Crystal; Symmetry; System; Functional; Remark; Result; experiment
cubic CuIn5O8; F-43m; -; MACE-MPA-0 (machine-learned potential); without LO-TO splitting; highest zone-center phonon 545 cm-1; -
rhombohedral Cd3Hg2S3Se2; R3m; -; Stillinger-Weber (force field); -; lowest optical phonon at the zone centre (negative if imaginary) 35.36 cm⁻¹; -
rhombohedral MgCd3Zn3Se7; R3m; +4.5% biaxial strain in the (0001) plane, other dimensions held; PBEsol; -; "mean distance to the nearest neighbour 2.564 Å; shortest distance from Cd to its first shell of neighbours 2.669 Å; longest distance from Cd to its first shell of neighbours 2.682 Å"; -
cubic perovskite CsPbCl3; -; -; SevenNet-0 (machine-learned potential); -; volume 37.8 Å³/atom; volume = 35.22 Å³/atom (diffraction)
monoclinic FeCrSi2; P2_1; -; rSCAN; -; magnetic moment 0.45 μB/atom; -
wurtzite CdS; P6_3mc; -; LDA; without LO-TO splitting; highest zone-center phonon 320 cm-1; CdS (F-43m): highest zone-centre phonon = 246 cm⁻¹ (film, 4.1 nm, 100 K, in situ resonant Raman)
rhombohedral Sn6GeSi9; R3m; -1% uniaxial strain along [11-20]; GFN1-xTB (tight binding); -; "energy relative to the unstrained cell 0.163 meV/atom; uniaxial stress, positive in tension -0.364 GPa"; -
monoclinic YScSi2O7; C2; +2.4% biaxial strain in the (001) plane; HSE03; -; calculated band gap 6.13 eV; -
cubic ZnTe; F-43m; +1.5% biaxial strain in the (110) plane; PBEsol; without LO-TO splitting; highest zone-center phonon 177 cm-1; unstrained ZnTe (zinc blende, F-43m): highest zone-centre phonon = 177 cm⁻¹ (single crystal, 300 K, off-resonance Raman)
tetragonal Rb2CsScF6; I4/m; -1.2% biaxial strain in the (110) plane; r2SCAN; doubtful; hole mass (harmonic mean over directions) 3.516 m_e; -
rhombohedral SrLi4CTe; R3m; -; PBE; -; lowest optical phonon at the zone centre (negative if imaginary) 54.66 cm⁻¹; -
Ni3Ti-type HfPt3; -; -; PET-OMat-S (machine-learned potential); -; volume 16.3 Å³/atom; volume = 15.83 Å³/atom (diffraction)
NbBr4; C2/m; +3% biaxial strain in the (100) plane; r²SCAN+D3(BJ); -; "longest distance from Br to its first shell of neighbours 2.726 Å; strain normal to the (100) plane -3.172 %"; -
alpha-ZrNI; Pmmn; -; rVV10; -; volume 24.6 Å³/atom; -
monoclinic W3Ge2Si4; C2/m; +4.5% shear strain between [001] and [010]; PBE; -; density of states within about 0.2 eV of the Fermi level 0.144 states/eV per atom; -
ScTeCl; -; sheet, +3.6% uniaxial strain in its plane, at right angles to a shortest lattice vector, other dimensions held; HSE06; -; calculated smallest direct gap 3.187 eV; -